{"compound": "PbCd3S3Se", "space_group": "R3m, no. 160", "system": "at 2 gigapascals", "method": "HSE", "unit-cell parameter a [Å]": 4.197, "c-axis lattice parameter [Å]": 43.50, "theoretical density [g cm⁻³]": 5.403, "average distance from each atom to its closest neighbor [Å]": 2.575, "min. Cd–1NN distance [Å]": 2.531, "largest Cd–ligand distance in the first coordination shell [Å]": 2.613}
{"compound": "Fe7Ni2", "space_group": "P-3m1, no. 164", "system": "under biaxial strain of +2.4% in the (0001) plane", "method": "GGA-PBEsol", "unit-cell parameter a [Å]": 4.076, "c-axis lattice parameter [Å]": 7.182, "theoretical density [g cm⁻³]": 8.167, "average distance from each atom to its closest neighbor [Å]": 2.388, "min. Ni–1NN distance [Å]": 2.391, "largest Ni–ligand distance in the first coordination shell [Å]": 2.488}
{"compound": "Pt3Ni", "space_group": "P4/mmm, no. 123", "system": "-0.8% [001] uniaxial strain", "method": "GGA-PBEsol", "unit-cell parameter a [Å]": 2.736, "c-axis lattice parameter [Å]": 7.442, "theoretical density [g cm⁻³]": 19.19, "average distance from each atom to its closest neighbor [Å]": 2.619, "min. Pt–1NN distance [Å]": 2.580, "largest Pt–ligand distance in the first coordination shell [Å]": 2.793}
{"compound": "TeSe3O", "space_group": "P1, no. 1", "system": "at 2 gigapascals", "method": "GGA-PBEsol", "unit-cell parameter a [Å]": 3.996, "unit cell dimension b [Å]": 6.086, "c-axis lattice parameter [Å]": 9.406, "theoretical density [g cm⁻³]": 5.731, "average distance from each atom to its closest neighbor [Å]": 2.260, "min. O–1NN distance [Å]": 2.006}
{"compound": "Cr3WTi2C6", "space_group": "C2/m, no. 12", "method": "r²SCAN", "unit-cell parameter a [Å]": 5.266, "unit cell dimension b [Å]": 9.119, "c-axis lattice parameter [Å]": 5.112, "theoretical density [g cm⁻³]": 7.311, "average distance from each atom to its closest neighbor [Å]": 2.115, "conventional unit cell angle β [°]": 110.1}
{"compound": "Ba2Bi2O5", "space_group": "Ima2, no. 46", "system": "under biaxial strain of -4.5% in the (001) plane", "method": "HSE", "unit-cell parameter a [Å]": 15.29, "unit cell dimension b [Å]": 6.284, "c-axis lattice parameter [Å]": 7.009, "theoretical density [g cm⁻³]": 7.621, "average distance from each atom to its closest neighbor [Å]": 2.169, "min. Bi–1NN distance [Å]": 2.030}
{"compound": "Mg4SnSiO8", "space_group": "P3m1, no. 156", "method": "r²SCAN", "unit-cell parameter a [Å]": 6.014, "c-axis lattice parameter [Å]": 5.013, "theoretical density [g cm⁻³]": 3.935, "average distance from each atom to its closest neighbor [Å]": 1.857, "min. O–1NN distance [Å]": 1.645, "largest O–ligand distance in the first coordination shell [Å]": 2.119}
{"compound": "CdGa2", "space_group": "I4/mmm, no. 139", "method": "r²SCAN", "remark": "doubtful: the k-mesh, or the interpolation on it, may be too coarse", "unit-cell parameter a [Å]": 3.083, "c-axis lattice parameter [Å]": 12.21}
{"compound": "PtFe4Ni3", "space_group": "C2", "method": "GGA-PBEsol", "unit-cell parameter a [Å]": 5.068, "unit cell dimension b [Å]": 10.14, "c-axis lattice parameter [Å]": 4.369, "theoretical density [g cm⁻³]": 10.72, "average distance from each atom to its closest neighbor [Å]": 2.458, "conventional unit cell angle β [°]": 124.9}
{"compound": "Ba2FeF6", "space_group": "I4/mmm, no. 139", "system": "NM calculation", "method": "r²SCAN", "unit-cell parameter a [Å]": 4.009, "theoretical density [g cm⁻³]": 5.658, "average distance from each atom to its closest neighbor [Å]": 2.239}
{"compound": "RbKO6", "space_group": "C2/m", "method": "r²SCAN", "unit-cell parameter a [Å]": 7.507, "unit cell dimension b [Å]": 5.484, "c-axis lattice parameter [Å]": 6.583, "theoretical density [g cm⁻³]": 2.706, "average distance from each atom to its closest neighbor [Å]": 1.673, "conventional unit cell angle β [°]": 92.56}
{"compound": "ReWCr10", "space_group": "P-1, no. 2", "method": "r²SCAN", "unit-cell parameter a [Å]": 4.785, "unit cell dimension b [Å]": 5.787, "c-axis lattice parameter [Å]": 6.307, "theoretical density [g cm⁻³]": 10.20, "average distance from each atom to its closest neighbor [Å]": 2.466, "min. Re–1NN distance [Å]": 2.531}
{"compound": "LiCdInSe3", "space_group": "Cm, no. 8", "system": "under biaxial strain of +3% in the (010) plane", "method": "HSE", "unit-cell parameter a [Å]": 14.53, "unit cell dimension b [Å]": 4.158, "c-axis lattice parameter [Å]": 6.208, "theoretical density [g cm⁻³]": 4.609, "average distance from each atom to its closest neighbor [Å]": 2.595, "min. Cd–1NN distance [Å]": 2.647}
{"compound": "gallium(III) sulfide", "space_group": "Cm, no. 8", "method": "r²SCAN", "unit-cell parameter a [Å]": 16.03, "unit cell dimension b [Å]": 3.676, "c-axis lattice parameter [Å]": 8.977, "theoretical density [g cm⁻³]": 3.253, "average distance from each atom to its closest neighbor [Å]": 2.238, "conventional unit cell angle β [°]": 114.6, "measured": "Ga2S3 (Cc): density 3.7 g/cm³"}
{"compound": "BaMn2NP", "space_group": "Cmcm", "system": "at 7.5 GPa", "method": "GGA-PBEsol", "remark": "not the ground state", "unit-cell parameter a [Å]": 4.022, "unit cell dimension b [Å]": 10.45, "c-axis lattice parameter [Å]": 6.550, "theoretical density [g cm⁻³]": 7.051, "average distance from each atom to its closest neighbor [Å]": 2.070, "min. N–1NN distance [Å]": 1.789}
{"compound": "Zn6TeS5", "space_group": "P31m, no. 157", "method": "GGA-PBEsol", "unit-cell parameter a [Å]": 6.695, "c-axis lattice parameter [Å]": 6.344, "theoretical density [g cm⁻³]": 4.587, "average distance from each atom to its closest neighbor [Å]": 2.344}
{"compound": "Pt2Cu3Al5", "space_group": "P4/mmm, no. 123", "system": "+3.6% [110] uniaxial strain", "method": "r²SCAN", "unit-cell parameter a [Å]": 3.135, "c-axis lattice parameter [Å]": 14.03, "theoretical density [g cm⁻³]": 8.626, "average distance from each atom to its closest neighbor [Å]": 2.572, "min. Al–1NN distance [Å]": 2.552, "largest Al–ligand distance in the first coordination shell [Å]": 3.135}
{"compound": "Ag3PS4", "space_group": "Pmn21", "system": "-3.6% uniaxial strain along [010]", "method": "r²SCAN", "unit-cell parameter a [Å]": 7.723, "unit cell dimension b [Å]": 6.685, "c-axis lattice parameter [Å]": 6.624, "theoretical density [g cm⁻³]": 4.689, "average distance from each atom to its closest neighbor [Å]": 2.224, "min. S–1NN distance [Å]": 2.041, "measured": "Ag3PS4 (Pmn21): a = 7.647, b = 6.858, c = 6.506 Å (diffraction, on the paper's own axes)"}
{"compound": "Ge3Sn8C", "space_group": "P3m1", "system": "-1.5% biaxial strain in the (0001) plane", "method": "r²SCAN", "unit-cell parameter a [Å]": 4.257, "c-axis lattice parameter [Å]": 21.55, "theoretical density [g cm⁻³]": 5.790, "average distance from each atom to its closest neighbor [Å]": 2.542, "min. Sn–1NN distance [Å]": 2.522, "largest Sn–ligand distance in the first coordination shell [Å]": 2.833}
{"compound": "Mn5Ga", "space_group": "Cmmm", "system": "-0.5% biaxial strain in the (001) plane", "method": "GGA-PBEsol", "unit-cell parameter a [Å]": 3.798, "unit cell dimension b [Å]": 9.109, "c-axis lattice parameter [Å]": 3.831, "theoretical density [g cm⁻³]": 8.631, "average distance from each atom to its closest neighbor [Å]": 2.374, "min. Ga–1NN distance [Å]": 2.495}
{"compound": "UMn2Ge2", "space_group": "I4/mmm", "system": "+2.4% biaxial strain in the (001) plane", "method": "GGA-PBEsol", "unit-cell parameter a [Å]": 3.950, "c-axis lattice parameter [Å]": 10.37, "theoretical density [g cm⁻³]": 10.12, "average distance from each atom to its closest neighbor [Å]": 2.529, "min. Mn–1NN distance [Å]": 2.398, "largest Mn–ligand distance in the first coordination shell [Å]": 2.398, "measured": "unstrained UMn2Ge2 (ThCr2Si2-type tetragonal, I4/mmm): a = 3.993, c = 10.809 Å (powder, 300 K, X-ray diffraction)"}
{"compound": "Ta4N5", "space_group": "I4/m", "method": "r²SCAN", "unit-cell parameter a [Å]": 6.876, "c-axis lattice parameter [Å]": 4.272, "theoretical density [g cm⁻³]": 13.05, "average distance from each atom to its closest neighbor [Å]": 2.106, "min. Ta–1NN distance [Å]": 2.074, "largest Ta–ligand distance in the first coordination shell [Å]": 2.214, "measured": "a = 6.84, c = 4.241 Å (tetragonal)"}
{"compound": "Sc5RhZn4", "space_group": "P4/mmm, no. 123", "method": "r²SCAN", "unit-cell parameter a [Å]": 3.293, "c-axis lattice parameter [Å]": 16.70, "theoretical density [g cm⁻³]": 5.401, "average distance from each atom to its closest neighbor [Å]": 2.854}
{"compound": "Na3PuO4", "space_group": "Fmmm, no. 69", "method": "GGA-PBEsol", "unit-cell parameter a [Å]": 6.598, "unit cell dimension b [Å]": 9.599, "c-axis lattice parameter [Å]": 13.16, "theoretical density [g cm⁻³]": 6.009, "average distance from each atom to its closest neighbor [Å]": 2.194, "min. Na–1NN distance [Å]": 2.350, "measured": "a = 6.651, b = 9.634, c = 13.303 Å (298 K, diffraction, on the paper's own axes)"}
{"compound": "carbon disulfide", "space_group": "Cmce, no. 64", "method": "HSE06+D3", "unit-cell parameter a [Å]": 6.654, "unit cell dimension b [Å]": 5.616, "c-axis lattice parameter [Å]": 9.478, "theoretical density [g cm⁻³]": 1.428, "average distance from each atom to its closest neighbor [Å]": 1.542, "min. C–1NN distance [Å]": 1.542, "measured": "a = 6.344, b = 5.524, c = 8.997 Å (single crystal, 143 K, single-crystal X-ray diffraction, on the paper's own axes), density 1.554 g/cm³"}
{"compound": "Tl2VSiO5", "space_group": "P4/nmm, no. 129", "method": "PBE+U", "unit-cell parameter a [Å]": 6.592, "c-axis lattice parameter [Å]": 6.324}
{"compound": "Ba2AcLaO4I2", "space_group": "Pm, no. 6", "system": "ordered Amm2 structure with 71% unlike-atom pairs", "method": "HSE", "unit-cell parameter a [Å]": 6.120, "unit cell dimension b [Å]": 6.210, "c-axis lattice parameter [Å]": 7.796, "theoretical density [g cm⁻³]": 5.838, "average distance from each atom to its closest neighbor [Å]": 2.682}
{"compound": "Y3Sc2InN6", "space_group": "Pmm2, no. 25", "method": "HSE", "unit-cell parameter a [Å]": 3.330, "unit cell dimension b [Å]": 4.749, "c-axis lattice parameter [Å]": 9.972, "theoretical density [g cm⁻³]": 5.850, "average distance from each atom to its closest neighbor [Å]": 2.320}
{"compound": "copper germanium telluride", "space_group": "Imm2, no. 44", "system": "at 2 gigapascals", "method": "r²SCAN", "unit-cell parameter a [Å]": 4.242, "unit cell dimension b [Å]": 12.52, "c-axis lattice parameter [Å]": 5.861, "theoretical density [g cm⁻³]": 6.217, "average distance from each atom to its closest neighbor [Å]": 2.537, "avg. NN distance at the Ge site (4 neighbors) [Å]": 2.637, "measured": "Cu2GeTe3 (Imm2): a = 4.212 Å (X-ray powder diffraction, on the paper's own axes); Cu2GeTe3 (phase not stated) at ambient pressure: density 5.92 g/cm³"}
{"compound": "In3GaS4Te2", "space_group": "Cm, no. 8", "system": "at 6 gigapascals", "method": "r²SCAN", "unit-cell parameter a [Å]": 12.80, "unit cell dimension b [Å]": 3.863, "c-axis lattice parameter [Å]": 11.09, "theoretical density [g cm⁻³]": 5.291, "average distance from each atom to its closest neighbor [Å]": 2.427, "min. Te–1NN distance [Å]": 2.567}
{"compound": "Sr2Ca2Sb2Se", "space_group": "I4/mmm, no. 139", "system": "at 1 gigapascals", "method": "HSE", "unit-cell parameter a [Å]": 5.277, "c-axis lattice parameter [Å]": 17.09, "theoretical density [g cm⁻³]": 4.032, "average distance from each atom to its closest neighbor [Å]": 2.939, "avg. NN distance at the Sb site (9 neighbors) [Å]": 3.595}
{"compound": "CaSrTi2O6", "space_group": "I-42m, no. 121", "system": "at 4 gigapascals", "method": "GGA-PBEsol", "unit-cell parameter a [Å]": 5.369, "c-axis lattice parameter [Å]": 7.775, "theoretical density [g cm⁻³]": 4.733, "average distance from each atom to its closest neighbor [Å]": 2.045, "avg. NN distance at the Ca site (12 neighbors) [Å]": 2.712}